When MoCoSi (F-43m) is calculated with PBE (remark: without LO-TO splitting), the ω_max(Γ) is 318 cm-1.

When TiSi4C5 (R3m) is calculated with GFN1-xTB (tight binding) (remark: without LO-TO splitting), the ω_max(Γ) is 796 cm-1.

We ran PBEsol on InGa4AlP6 (R3) (-1% biaxial strain in the (0001) plane) (remark: without LO-TO splitting) and found that its ω_max(Γ) is 447 cm-1.

When ZrTa2MoSi8 (C222) is calculated with PET-OMAD-S (machine-learned potential) (remark: without LO-TO splitting), the ω_max(Γ) is 406 cm-1.

When TlNa2AgO2 (I4mm) is calculated with MACE-MPA-0+D3(BJ) (machine-learned potential) (remark: without LO-TO splitting), the ω_max(Γ) is 496 cm-1.

We ran MACE-MPA-0 (machine-learned potential) on HfMo2SnO8 (P-4m2) (remark: without LO-TO splitting) and found that its ω_max(Γ) is 621 cm-1.

We ran PET-OMat-S (machine-learned potential) on marcasite-type FeSe2 (Pnnm) (remark: without LO-TO splitting) and found that its ω_max(Γ) is 304 cm-1.

When SnGe9 (Cm) is calculated with PET-OMAD-S (machine-learned potential) (remark: without LO-TO splitting), the ω_max(Γ) is 276 cm-1.

We ran PBEsol on ScTaO4 (P-1) (+1% uniaxial strain along [100]) (remark: without LO-TO splitting) and found that its ω_max(Γ) is 788 cm-1.

When a 2D sheet of GeTe (+1% biaxial strain in its plane) is calculated with PBEsol (remark: without LO-TO splitting), the ω_max(Γ) is 198 cm-1.

When GaAs (+4.5% uniaxial strain along [110], other dimensions held) is calculated with PBE (remark: without LO-TO splitting), the ω_max(Γ) is 243 cm-1. Experimentally, unstrained GaAs (F-43m) has a highest zone-centre phonon of 267.5 cm⁻¹ (zone-centre TO phonon).

When Ga2TeSe (P6_3mc) (-3% biaxial strain in the (0001) plane) is calculated with r2SCAN+rVV10 (remark: without LO-TO splitting), the ω_max(Γ) is 306 cm-1.